Computed values

## B7P4AsSb2 (space group Cm), neutral interstitial Li atom, 42 atoms/cell
r2SCAN+D3(BJ) results
calculated max. energy gap near EF: 0.847 eV
calculated energy separation between the highest filled and lowest empty states: 0.000 eV

## MgCd3S2Se2 (space group R3m), Bi on the Mg site, sublattice concentration 1/4
r2SCAN+D4 results
calculated max. energy gap near EF: 1.019 eV
calculated energy separation between the highest filled and lowest empty states: 0.115 eV

## GeSiN2O (space group Pc)
DFT (PBEsol) results
calculated max. energy gap near EF: 2.988 eV
calculated energy separation between the highest filled and lowest empty states: 2.988 eV

## scheelite-type BaWO4 (space group I41/a), Ir substituting for W, 1 in 4
mBEEF results
calculated max. energy gap near EF: 1.592 eV
calculated energy separation between the highest filled and lowest empty states: 0.579 eV

## AgS2 (space group Cc), As on the S site (site 4 of 4), sublattice concentration 1/24
DFT-LDA results
calculated max. energy gap near EF: 0.783 eV
calculated energy separation between the highest filled and lowest empty states: 0.000 eV

## KAl2NbO6 (space group C2/c), neutral Nb vacancy, 40-atom cell
HSE06 hybrid DFT results
calculated max. energy gap near EF: 2.170 eV
calculated energy separation between the highest filled and lowest empty states: 0.228 eV
total magnetic moment per cell: 5 μB
highest spin moment of any atom: 0.943 μB

## LaTaN2O (space group Pmc21), C on the N site (4-fold site), sublattice concentration 1/16
GW (G0W0@r2SCAN) results
remark: doubtful
calculated max. energy gap near EF: 0.694 eV
observed: undoped LaTaN2O (perovskite): optical gap 2.0 eV (powder, from absorption onset wavelength, diffuse reflectance)

## powellite (CaMoO4)
GW (G0W0@HSE06) results
calculated max. energy gap near EF: 6.149 eV
calculated energy separation between the highest filled and lowest empty states: 6.149 eV
observed: band gap 3.79 eV (tetragonal scheelite, powder, UV-vis diffuse reflectance)

## Cd5S2Se2Te (space group Cm), I on the Te site, sublattice concentration 1/4
r2SCAN+rVV10 results
calculated max. energy gap near EF: 0.929 eV
calculated energy separation between the highest filled and lowest empty states: 0.000 eV

## tetragonal SrTiO3, In on the Sr site, sublattice concentration 1/8
AM05+U results
remark: doubtful: the cell's symmetry or starting geometry may have kept it from a lower structure
calculated max. energy gap near EF: 2.607 eV
calculated energy separation between the highest filled and lowest empty states: 0.000 eV
observed: undoped SrTiO3 (perovskite, I4/mcm): band gap 3.26 eV (single crystal, 3 K, optical absorption)

## HgZn2Se3 (space group Cc)
DSH results
calculated max. energy gap near EF: 1.824 eV
calculated energy separation between the highest filled and lowest empty states: 1.824 eV

## Zn4STe3 (space group P1), neutral missing Te atom (site 1 of 3), 32 atoms/cell
PBEsol+D3(BJ) results
calculated max. energy gap near EF: 1.109 eV
calculated energy separation between the highest filled and lowest empty states: 1.109 eV

## MnNiSe2O8 (space group P-3m1), neutral missing Se atom, 36 atoms/cell
r2SCAN+rVV10 results
remark: not the ground state; doubtful
calculated max. energy gap near EF: 0.894 eV
calculated energy separation between the highest filled and lowest empty states: 0.894 eV

## BeZn3S4 (space group P-43m)
SCAN0 results
calculated max. energy gap near EF: 5.028 eV
calculated energy separation between the highest filled and lowest empty states: 5.028 eV

## MgIn2GeO6 (space group R3), neutral missing Mg atom, 40 atoms/cell
HSE06 hybrid DFT results
calculated max. energy gap near EF: 2.577 eV
calculated energy separation between the highest filled and lowest empty states: 0.145 eV
total magnetic moment per cell: 2 μB
highest spin moment of any atom: 0.386 μB

## In6GaP4As3 (space group P1), Sb substituting for P (site 1 of 4), 1 in 8
r2SCAN+D3(BJ) results
calculated max. energy gap near EF: 0.515 eV
calculated energy separation between the highest filled and lowest empty states: 0.515 eV

## Cs2MnF5 (space group P4/mmm)
r2SCAN+rVV10 results
remark: not the ground state
calculated max. energy gap near EF: 1.222 eV
calculated energy separation between the highest filled and lowest empty states: 0.900 eV

## Ag3CuO2 (space group R-3m), Zn substituting for Cu, 1 in 4
HSE06 hybrid DFT results
calculated max. energy gap near EF: 0.750 eV
calculated energy separation between the highest filled and lowest empty states: 0.000 eV

## Zn3InAlSe6 (space group R3), neutral missing Se atom (next to 1 Al, 1 In and 1 Zn), 33 atoms/cell
GW (G0W0@r2SCAN) results
calculated max. energy gap near EF: 2.513 eV
calculated energy separation between the highest filled and lowest empty states: 2.513 eV

## RbMnO6I (space group P312), neutral missing O atom, 27 atoms/cell
B3LYP results
calculated max. energy gap near EF: 2.447 eV
calculated energy separation between the highest filled and lowest empty states: 2.447 eV
total magnetic moment per cell: 9 μB
highest spin moment of any atom: 2.849 μB

## Fr4AuCl3 (space group Cmmm), neutral Cl antisite on the Au site, 32 atoms/cell
HSE06 hybrid DFT results
calculated max. energy gap near EF: 3.849 eV
calculated energy separation between the highest filled and lowest empty states: 3.849 eV

## Ga7AlP6As2 (space group Cmm2)
SCAN results
calculated max. energy gap near EF: 1.697 eV
calculated energy separation between the highest filled and lowest empty states: 1.697 eV

## Mg5Zn3O8 (space group P2/m), neutral missing O atom (site 2 of 4), 32 atoms/cell
r2SCAN+D4 results
calculated max. energy gap near EF: 2.445 eV
calculated energy separation between the highest filled and lowest empty states: 2.445 eV

## Ge4Si3 (space group I-4m2)
rev-vdW-DF2 results
calculated max. energy gap near EF: 0.353 eV
calculated energy separation between the highest filled and lowest empty states: 0.353 eV